Simulation summary

compound  symmetry  functional  formation energy [eV/atom]  lab value
MnAsO4  P-1  r2SCAN+U  -1.6  -
ordered Cs0.5Rb0.5SCN  P1  r2SCAN  -0.5  -
ThSiO4 (thorium(IV) silicate)  I4_1/amd  PBE  -3.3  formation enthalpy -2144 kJ/mol, or -3.703 eV/atom (powder, 298 K, oxide melt solution calorimetry)
NaGdZnS3  Cmcm  PBE  -1.4  -
TiFeCoSi  F-43m  PBE  -0.7  -
MnNiAs  Cmc2_1  r2SCAN  -0.4  -
CsCd2TlP2  P4/nmm  r2SCAN+rVV10  -0.3  -
RbZnUTe3  Cmcm  r2SCAN  -1.1  -
ZrOsSi  P-62m  r2SCAN  -0.9  -
Ga(OH)F2  Cc  r2SCAN+rVV10  -2.3  -
ordered Ba0.25Sr0.75O2  Cmmm  r2SCAN  -2.1  -
WBe2C2  P-3m1  r2SCAN  -0.1  -
PbI2 (plumbous iodide)  C2/m  PBE  -0.6  PbI2 (P-3m1): formation enthalpy -175.48 kJ/mol (298 K)
TlGdCu2F8  I422  r2SCAN  -2.7  -
CsCrO2  I-42d  r2SCAN  -1.9  -
KNaO  P4/nmm  r2SCAN  -1.3  -